First-principles data

1. tetragonal AlMg3Pd4 (I4/mmm, No. 139): HSE06 D(E) averaged from about 0.2 eV below to about 0.2 eV above E_F 0.318 states/eV per atom
2. MoGe2 (P6222): r²SCAN+SOC atomic volume 15 Å³/atom [expt.: MoGe2 (Pnma): volume = 15.65 Å³/atom (diffraction)]
3. monoclinic ordered Mo0.5W0.5Se1.75S0.25 (Cm, No. 8), -0.5% strain applied along the [001] axis: PET-MAD-S 1.6+D3(BJ) (machine-learned potential) total energy per atom referenced to zero strain 0.266 meV/atom, uniaxial stress σ (positive in tension) -0.859 GPa
4. tetragonal Au2Ni4MnMgN2 (I4/mmm, No. 139), -3% (100) biaxial strain: MACE-MPA-0 (machine-learned potential) (remark: not the ground state) lowest optical phonon frequency at Γ (imaginary shown as negative) 56.41 cm⁻¹
5. rhombohedral ordered PbS0.2Te0.8 (R3m, No. 160): MS1 electron effective mass m* 0.40 m_0
6. trigonal Sn2AuNi (P-3m1, No. 164): PET-OMat-S (machine-learned potential) atomic volume 20 Å³/atom
7. rhombohedral CdAt2 (R-3m, No. 166): optB88-vdW (remark: doubtful) hole effective mass (harmonic mean over directions) 0.787 m_0
8. orthorhombic CdZnPtRh (Pmmm, No. 47): HSE06 calculated VBM–CBM gap 0.0 eV